DFT results

vdW-DF-cx gives bixbyite Gd2O3 a net spin moment of 0.0 μB per atom. BEEF-vdW predicts that orthorhombic Fe2CuS3 (remark: in its own antiferromagnetic order) has a net spin moment of 0.0 μB per atom. Experimentally, AlN (P63mc) has a volume of 10.43 Å³/atom (diffraction). HSE06+D3 gives AlN [F-43m, no. 216] a cell volume per atom of 10 Å3/atom. When Mg2Si (Fm-3m) is measured, the electronic permittivity is 13.3. DFT-LDA gives Mg2Si [Fm-3m, no. 225] an optical dielectric constant of 15.5. Experiment gives PbCuAsS3 (Pmn21) a = 7.634 Å (X-ray back-reflection, on the paper's own axes). r2SCAN meta-GGA predicts that PbCuAsS3 [Pmn21] has an a of 7.615 Å, a b lattice parameter of 8.148 Å and a c lattice constant of 8.954 Å. Measurements on SnAg8Se6 (Pmn21) find a formation enthalpy of -320 kJ/mol (from the EMF of concentration cells). vdW-DF3-opt2 gives SnAg8Se6 [Pmn2_1, no. 31] (remark: it relaxed far from the starting structure) a ΔH_f of -0.1 eV/atom. Experimentally, LiBr (Fm-3m) has a = 5.501 Å (298 K). SCAN predicts that rock-salt LiBr [Fm-3m] has an a of 5.465 Å. In experiments on Sb (R-3m), the bulk modulus is 42 GPa (298 K). vdW-DF-cx predicts that rhombohedral Sb [R-3m] has a bulk modulus B_0 of 43 GPa. r2SCANh gives Cd12Ge17B8O58 [P-4] a calculated smallest valence-to-conduction band separation at the same k-point of 3.85 eV. In the lab, FeS2 (Pa-3) shows a = 5.417 Å (pyrite). LAK gives iron pyrite (FeS2) an a of 5.983 Å. r2SCAN+rVV10, corrected for spin-orbit coupling predicts that corundum-type Ta2Mg4O9 has a ΔH_f of -3.1 eV/atom. PBE0 gives γ-AlTi a spin moment per Ti atom of 1.06 μB. Measurements on PdTe2 (P-3m1) find a formation enthalpy of -0.2617 eV/atom (298.15 K, solution calorimetry). DFT (PBEsol) gives merenskyite (PdTe2) a ΔH_f of -0.4 eV/atom. r2SCAN+rVV10 predicts that chalcopyrite CuInS2 [I-42d] has a highest Γ phonon frequency (with NAC) of 344 1/cm. Experiment gives Sr (Fm-3m) a C44 of 9.9 GPa (from measured phonon spectra). revPBE+D3 gives fcc Sr an elastic constant C33 of 14.0 GPa, an elastic constant C44 of 14.8 GPa and an elastic constant C66 of 14.8 GPa. In the lab, CuGaS2 (I-42d) shows a volume of 18.72 Å³/atom (diffraction). AM05 predicts that chalcopyrite CuGaS2 [I-42d] has a cell volume per atom of 18 Å3/atom. When CuSbS2 (Pnma) is measured, the optical gap is 1.4 eV (taken as an indirect edge, at an unstated temperature, by diffuse reflectance, on a powder). vdW-DF-cx gives chalcostibite CuSbS2 [Pnma] a calculated bandgap energy of 0.7 eV. r2SCAN meta-GGA predicts that dysprosium gallium garnet (Ga5Dy3O12) (remark: of the electrons alone, at long wavelengths) has a refractive index n of 1.96 and a birefringence of 0.000. DFT-LDA predicts that Ca10Ge16B6O51 [Pba2] has a cell volume per atom of 11 Å3/atom. Experiment gives ZnF2 (P42/mnm) a volume of 11.56 Å³/atom (293 K, diffraction). rev-vdW-DF2 predicts that rutile ZnF2 has a cell volume per atom of 12 Å3/atom. Experimentally, MgF2 (P42/mnm) has a static permittivity of 5.29 (at 300 K, by the two-fluid substitution method, on a polycrystal). revPBE+D3 predicts that rutile MgF2 [P4_2/mnm, no. 136] has a total (electronic + ionic) dielectric constant of 6. HSE06+D3 gives MoF5 [C2/m, no. 12] (remark: D3 may have made this false) a calculated smallest valence-to-conduction band separation at the same k-point of 2.48 eV. Experiment gives YFe2 (Fd-3m) an ordered moment of 1.77 μB (MgCu2 type, for Fe). vdW-DF3-opt2 gives C15 YFe2 [Fd-3m] a spin moment per Y atom of 0.28 μB and a spin moment per Fe atom of 1.75 μB. Measurements on Ti3SiC2 (P63/mmc) find a bulk modulus of 206 GPa (diamond-anvil cell XRD). PBEsol, Reuss's bound at 300 K, on the crystal relaxed again in that predicts that Ti3SiC2 MAX phase has a bulk modulus B_0 of 190 GPa.